Relaxed structures from a DFT study of ZnO (P63mc) with Si on 6.25% of the Zn sites (2.6×10²¹ cm⁻³); periodic array of neutral dopants, at the undoped r2SCAN lattice

They can include metastable forms, forms that only their symmetry keeps from distorting, and reference structures, such as a clean host or a free molecule. Many lattices were held, and may come from another functional.

A doped cell (16 O, 1 Si and 15 Zn atoms), relaxed in r2SCAN on the undoped crystal's lattice:
32
Lattice="6.471 0 0 3.2355 5.604 0 0 0 10.4233" pbc="T T T"
Si 7.946 4.588 0.11
O 8.16 4.711 1.826
O 3.314 1.913 1.925
O 6.527 1.896 1.947
O 4.906 4.705 1.947
Zn 1.694 0.978 2.557
Zn 4.911 0.994 2.599
Zn 3.316 3.756 2.599
Zn 6.5 3.753 2.591
O 1.676 0.967 4.538
O 4.874 0.922 4.562
O 3.235 3.76 4.562
O 6.503 3.754 4.551
Zn 3.278 1.893 5.246
Zn 6.508 1.866 5.182
Zn 4.87 4.703 5.182
Zn 8.099 4.676 5.296
O 6.485 1.814 7.138
O 4.814 4.709 7.138
O 3.277 1.892 7.234
O 8.031 4.637 7.279
Zn 1.643 0.948 7.799
Zn 4.887 0.949 7.919
Zn 6.382 3.685 7.856
Zn 3.265 3.758 7.919
O 5.239 3.025 9.36
O 1.673 0.966 9.796
O 4.827 0.554 9.974
O 2.894 3.904 9.974
Zn 3.366 1.943 10.35
Zn 6.529 1.974 10.38
Zn 4.974 4.667 10.38
